Task: estimate the LDA result for a two-dimensional crystal of SnSSe (space group C2/m, no. 12) (1 layer).
Answer: theoretical band gap 0.80 eV
Experimentally, SnSSe (alloy, P-3m1) has a band gap of 1.59 eV (nanostructure, diffuse reflectance).

Task: estimate the PBEsol result for NiAs-type SnCu (space group P63/mmc).
Answer: density of states within about 0.4 eV of the Fermi level 0.364 states/eV per atom

Q: What does r2SCAN give for Nb2Ta2Sr2Ba3O15 (space group P3m1, no. 156)?
A: The electron effective mass is 0.84 electron masses.

Q: What does PBE0@PBE give for Zr2HfGeO8 (space group Pm, no. 6)?
A: The theoretical widest gap near the Fermi level is 6.352 eV and the theoretical gap between filled and empty levels is 6.352 eV.